Simulation summary

When Cu3HfMn2 (P4/mmm) (at the lattice parameters of HfMn2Zn3) is calculated with PBEsol, the magnetic moment is 0.00 Bohr magnetons per atom.

We ran r2SCAN+D3(BJ) on mercury monobromide (I4/mmm) (at the lattice parameters of HgCl) and found that its electron effective mass m* is 0.28 mₑ.

When BHfRh3 (Pm-3m) is calculated with r2SCAN+rVV10, the Hill shear modulus is 114.7 GPa, the Hill Young's modulus EH is 298.6 GPa, the elastic stiffness c11 is 450.2 GPa, the elastic stiffness c12 is 151.5 GPa, the elastic stiffness c44 is 96.00 GPa and the ν (Hill average) is 0.302.

We ran r2SCAN on HfSn3O8 (C2/m) and found that its average Sn-site bond length (6 nearest neighbors) is 2.071 Å.

We ran MEAM (force field) on Cr2Mn (C2/m) (+3% biaxial strain in the (010) plane) and found that its mean atomic volume is 12.5 Å³/atom.

We ran BEEF-vdW on Ac2FeNaSe6 (Fm-3m) and found that its magnetic moment is 0.26 Bohr magnetons per atom.

We ran PET-OMat-S (machine-learned potential) on Hf6P2As (P-62m) and found that its enthalpy of formation is -0.82 eV/atom.

We ran LDA on FeNi5 (P4/mmm) (under biaxial strain of +3% in the (001) plane) and found that its magnetic moment is 0.93 Bohr magnetons per atom.

We ran PET-OMAD-S (machine-learned potential) on AgIn2LiSe8Sn2 (Imm2) and found that its mean atomic volume is 25.2 Å³/atom.

When Cu2Ti (Cmcm) (uniaxial strain ∥ [001]: +0.75%) is calculated with HSE06, the mean atomic volume is 13.3 Å³/atom.

When Mg4Sn3 (Immm) (at 1 GPa) is calculated with r2SCAN, the mean atomic volume is 22.8 Å³/atom.

We ran MS-B86bl on Al6IrNiRu4 (P4mm) and found that its DOS within ~0.4 eV of EF is 0.529 states/eV per atom.

We ran HSE06+D3(BJ) on C20H14N2O8 (P-1) and found that its calculated minimum direct band gap is 2.242 eV.

We ran r2SCAN+D3(BJ) on C10H4Cl4N2O2 (C2/c) and found that its unit cell dimension a is 17.66 Å, its c-axis lattice parameter is 17.44 Å, its mass density is 1.843 g/cm³, its mean distance to the closest neighbouring atom is 1.349 Å, its β (conventional cell) is 116.4 ° and its minimum first-shell coordination distance d_min of C is 1.085 Å.

We ran PBEsol on MoPdVW (P4/nmm) and found that its mean atomic volume is 14.7 Å³/atom.

We ran TM on BaCa3Sr2 (P4/mmm) and found that its calculated band gap Eg is 0.00 eV.

We ran r2SCAN-L on ordered Mg0.2Cd0.8Se (I-4) and found that its mean atomic volume is 28.5 Å³/atom.

When titanium disulphide (P63mc) is calculated with GW (G0W0 from HSE06), the calculated minimum direct band gap is 1.452 eV.

When O2PbS2SrZn2 (P3m1) (uniaxial strain ∥ [11-20]: +1.2%) is calculated with HSE06, the calculated minimum direct band gap is 3.365 eV and the median optical transition energy E_med is 7.009 eV.

When NbS4Se2Sn2 (C2/m) (under biaxial strain of -1.5% in the (001) plane) is calculated with r2SCAN+D3(BJ), the calculated band gap Eg is 0.00 eV.

When TaV2 (Fd-3m) is measured, the bulk modulus is 194 GPa (resonant ultrasound spectroscopy). When C15 TaV2 (Fd-3m) is calculated with LDA, the bulk modulus K is 225 GPa.

When C15 Fe2La (Fd-3m) is calculated with r2SCAN+rVV10, the mean atomic volume is 17.6 Å³/atom.

When Al3PdRh2Zr3 (P-62m) is calculated with PBEsol, the DOS within ~0.2 eV of EF is 0.495 states/eV per atom.

We ran PBEsol on IrRb4S4 (C2/m) (remark: not the ground state) and found that its mean atomic volume is 31.1 Å³/atom.

We ran MS-PBEl on Co2GeIrSi2 (Amm2) and found that its magnetic moment is 0.21 Bohr magnetons per atom.

When ordered W0.5Mo0.5 (Fd-3m) is calculated with r2SCAN, the bulk modulus K is 296 GPa.

When AuBi8Pt3 (R-3) is calculated with PET-MAD-S 1.6 (machine-learned potential), the enthalpy of formation is -0.21 eV/atom.

When La2PbZrO6 (R3) is calculated with PBEsol, the median optical transition energy E_med is 6.728 eV.

When Mo4Se3 (R-3m) is calculated with PBEsol, the enthalpy of formation is 0.05 eV/atom.

When CrPd8 (I4/mmm) (ferromagnetic) is calculated with PBEsol, the magnetic moment is 0.24 Bohr magnetons per atom.

When SSe3TiW (C2/m) (P = 2 GPa) is calculated with LDA, the DOS within ~0.4 eV of EF is 0.601 states/eV per atom.

We ran PBEsol on Al6Ge5 (R-3c) and found that its enthalpy of formation is 0.05 eV/atom.